| formula | symmetry | case | functional | remark | result | measured |
|---|---|---|---|---|---|---|
| cubic cadmium monosulfide | F-43m, cubic | biaxial ε_∥ = +3%, (001) plane | GLLB-SC | - | theoretical smallest direct gap 2.144 eV | unstrained CdS (sphalerite, F-43m): band gap 2.4 eV |
| TiAl (titanium monoaluminide) | Pnma, orthorhombic | using the TiSi cell parameters | DFT-r2SCAN | - | density of states within about 0.2 eV of the Fermi level 0.740 states/eV per atom | - |
| MgZn2O3 | I-4m2 | - | PBE+D3(BJ) | - | hole mass (harmonic mean over directions) 0.709 m_e | - |
| vacancy-ordered double perovskite rubidium hexachlorostannate(IV) | Fm-3m, cubic | - | GLLB-SC | - | theoretical band gap 4.80 eV | optical gap 4.42 eV (powder, diffuse reflectance) |
| intermetallic W2Mo | P-3m1, trigonal | - | PET-MAD-S 1.6 (machine-learned potential) | - | formation energy 0.00 eV/atom | - |
| zinc-blende CdTe | F-43m | +3% uniaxial strain along [001], other dimensions held | PBE0@PBE | - | theoretical band gap 2.02 eV | unstrained CdTe (F-43m): band gap 1.5 eV (bulk) |
| TaV3 | Fm-3m | - | DFT-PBEsol | - | density of states within about 0.4 eV of the Fermi level 1.548 states/eV per atom; shear modulus (Hill average) 39.69 GPa; Young's modulus (Hill average) 111.5 GPa; highest zone-centre vibration of the computed cell 248.0 cm⁻¹; energy of mixing from V and Ta in the Im-3m structure 47.40 meV/atom; Poisson's ratio (Hill average) 0.405 | - |
| hafnium titanium carbide HfTiC | R3m, rhombohedral | - | DFT-PBE | doubtful: it includes the strain energy of another functional's geometry | formation energy -0.66 eV/atom | - |
| intermetallic Zr3TiNi4Sn4 | P-43m, cubic | - | DFT-PBE | - | formation energy -0.66 eV/atom | - |
| hcp Cd | P63/mmc | at 1 GPa | DFT-PBEsol | - | lowest optical phonon at the zone centre (negative if imaginary) 39.09 cm⁻¹ | - |
| HgAl2Te4 | I-4 | - | PET-OMAD-S (machine-learned potential) | - | shear modulus (Hill average) 17.55 GPa; Young's modulus (Hill average) 43.75 GPa; elastic constant C11 42.00 GPa; elastic constant C12 17.55 GPa; elastic constant C13 23.72 GPa; elastic constant C33 47.23 GPa | - |
| Ti2VCN2 | I4mm, tetragonal | - | PET-OMAD-S (machine-learned potential) | - | lowest optical phonon at the zone centre (negative if imaginary) 192.7 cm⁻¹ | - |